## In₈Te₂Se₃S₃ in P3m1
PET-OMat-S+D3(BJ) (machine-learned potential) results
elastic constant C44: 10.01 GPa
Poisson's ratio (Hill average): 0.278

## Na₂LiTlTe₃ in P4/mmm
PBEsol results
bulk modulus: 28 GPa

## HfWN2 in P-6m2, C substituting for N, 1 in 18
PBE results
substitution energy: 0.35 eV

## LiScTe₄ in P2₁/c
PBEsol results
lattice constant a: 6.917 Å
lattice constant b: 6.965 Å
lattice constant c: 6.955 Å

## CdSb in Pbca
r2SCAN results
volume: 29.4 Å³/atom
expt.: volume = 28.46 Å³/atom (diffraction)

## 2H-LaBr2 in P63/mmc, sheet, 1 layer
PBE+D3(BJ) results
mean distance to the nearest neighbour: 3.040 Å
height between the outermost atoms: 3.852 Å
lattice constant a: 4.074 Å

## Sr2HfRuO6 in I4/m, neutral Sr vacancy, 30-atom cell
MS2 results
remark: doubtful
density of states within about 0.4 eV of the Fermi level: 0.141 states/eV per atom
net spin moment of the cell: 8 μB
largest spin moment on one atom: 1.782 μB

## B1 HfC
PBE results
volume: 12.5 Å³/atom

## (010)-oriented ordered Sn₀.₅Ge₀.₅O₂ surface in Cmmm, thickness t = 6.6 Å
PBEsol results
electron affinity: 6.38 eV

## ordered InP₀.₄As₀.₆ in Imm2
GFN1-xTB (tight binding) results
shear modulus (Hill average): 18.17 GPa
Young's modulus (Hill average): 49.38 GPa
highest zone-centre vibration of the computed cell: 336.9 cm⁻¹
Poisson's ratio (Hill average): 0.359
Vickers hardness (empirical estimate): 2.743 GPa
longitudinal speed of sound in a polycrystal: 3.979 km/s

## HfTaN₂ in P6̄m2
LDA results
density of states within about 0.2 eV of the Fermi level: 0.311 states/eV per atom
mean Fermi velocity: 5.059 10⁵ m/s

## TiSiO₄ in Cmmm
HSE03 results
calculated band gap: 2.37 eV

## ScAlN2 in P4/mmm
PBEsol results
bulk modulus: 227 GPa

## Ti₅SiN₈ in I4̄, neutral missing Ti atom (V_Ti) (site 1 of 2), calculated in a cell of 28 atoms
revPBE results
largest spin moment on one atom: 0.495 μB

## As₂Sb₂SeS₅, two-dimensional (2D) nanosheet
HSE06@PBE results
remark: doubtful
electron affinity: 4.50 eV

## Ge5SiP6, sheet
PBE results
ionization energy: 5.49 eV